Simulation summary

hexagonal LiZn2 (space group No. 191) by r2SCAN meta-GGA -> enthalpy of formation -0.16 eV atom⁻¹
monoclinic Bi2ZnPdO6 (space group No. 14) by DFT (PBEsol) -> high-frequency relative permittivity 10.55, min. optical phonon freq. (Γ point) 60 1/cm, max. Gamma-point phonon frequency (incl. LO/TO splitting) 585 1/cm, average polar-mode frequency ⟨ω⟩ 142 1/cm
monoclinic TaBr2F (space group No. 12) by r2SCAN meta-GGA -> transparency bandwidth above the lowest plasmon energy 3.75 eV, width of the photon-energy range with indefinite permittivity 1.03 eV, CIELAB chroma 22, CIELAB lightness 54, colour coordinate a* 3, yellowness (b*) 22
M-fergusonite lutetium niobate by HSE06 hybrid DFT -> calculated lowest direct bandgap 5.41 eV, ρ_calc 7.73 g/cc, decomposition energy (negative if stable) -91 meV atom⁻¹
rhombohedral Sr2Pd (space group No. 166) by r2SCAN meta-GGA -> net spin moment 0.00 μB/atom
tetragonal La2Pd2O5 (space group No. 84) by Boltzmann equation in r2SCAN -> wave-like tunneling fraction of the lattice thermal conductivity at room temperature from the Boltzmann transport equation with r2SCAN 4 %, lattice thermal conductivity (κxx + κyy + κzz)/3 at room temperature (r2SCAN, BTE) 8.42 W m-1 K-1, κph anisotropy ratio (max/min, 300 K, r2SCAN-BTE) 1.40, smallest principal value of the lattice thermal conductivity tensor at room temperature from the Boltzmann transport equation with r²SCAN 7.43 W m-1 K-1, r2SCAN Boltzmann-equation mean phonon linewidth relative to frequency at room temperature 1.1 %, κL (r2SCAN, T = 300 K, grain size 20 nm) 2.9 W m-1 K-1
rhombohedral Al8C3N4 (space group No. 166) by r2SCAN meta-GGA -> ρ_calc 3.10 g/cc, decomposition energy (negative if stable) 115 meV atom⁻¹, cohesive energy (E_coh) 5.57 eV atom⁻¹, Fermi-level density of states 0.09 per eV per atom [measured: density = 3.05 g/cm³]
hexagonal YHSe (space group No. 187), carriers: holes by a thermal average over PBEsol's bands (fitted to HSE06's) -> HSE06 hole conductivity mass m*_cond 0.245 m0
trigonal calcium bromide (CaBr2) (space group No. 164) by r2SCAN+rVV10 -> mean atomic volume 32.1 Å3/atom [measured: CaBr2 (Pnnm): volume = 32.74 Å³/atom (diffraction)]
monoclinic CsGaTe2 (space group No. 15) by r2SCAN+rVV10 -> ρ_calc 4.88 g/cc, decomposition energy (negative if stable) -63 meV atom⁻¹, cohesive energy (E_coh) 3.10 eV atom⁻¹
cubic YAu2Sn (space group No. 225), wavelength: 633, thickness: 10 by DFT (PBE) -> CIELAB chroma 10, integrated solar absorptance A_sol of an optically flat surface 31 %, visible light transmission (VLT) at 10 nm film thickness 29 %, width of the photon-energy range with indefinite permittivity 0.00 eV, polarised reflectance contrast ΔR at 633 nm 0 points
SmBiNb2O8 (space group C2) by r2SCAN meta-GGA -> mean atomic volume 13.1 Å3/atom